Crystal & Space group & Case & Functional & Remark & Largest spin moment on one atom [μB] & experimental value \\
\hline
NiI$_2$ & - & two-dimensional structure & GGA-PBEsol & not the ground state & 1.240 & - \\
TiReS$_2$Se$_2$ & P$\bar{6}$m2, hexagonal & -1.5% biaxial strain in the (0001) plane & LAK & doubtful & 0.818 & - \\
H$_2$NiSO$_5$ & C2/c, monoclinic & - & LDA & - & 1.598 & - \\
CsCrSe$_2$O$_6$ & P6$_3$mc, hexagonal & - & PBE+U & - & 2.940 & - \\
Cr$_2$I$_2$ClBr$_3$ & - & two-dimensional structure & SCAN & - & 3.021 & - \\
CrNbO4 & Pmn21 & - & HSEsol & - & 2.347 & - \\
NiWO$_4$ & P2/c, monoclinic & +1.5% biaxial strain in the (001) plane, other dimensions held & mBJ & - & 1.812 & NiWO4 (P2/c): ordered moment 2.25 μB (for Ni, by neutron diffraction, on a single crystal) \\
BaNiInF$_7$ & C2/c, monoclinic & - & r²SCAN & - & 1.760 & - \\
CaMnSe$_2$ & I4$_1$/amd, tetragonal & - & r²SCAN & - & 4.474 & - \\
LiSrTiH$_6$ & F$\bar{4}$3m, cubic & -3% uniaxial strain along [111] & AM05 & - & 0.777 & - \\
SrFe$_2$B$_2$O$_7$ & R32, rhombohedral & - & PBE+U & - & 4.200 & - \\
Bi3FeO6 & P31c & - & r²SCAN & - & 3.910 & - \\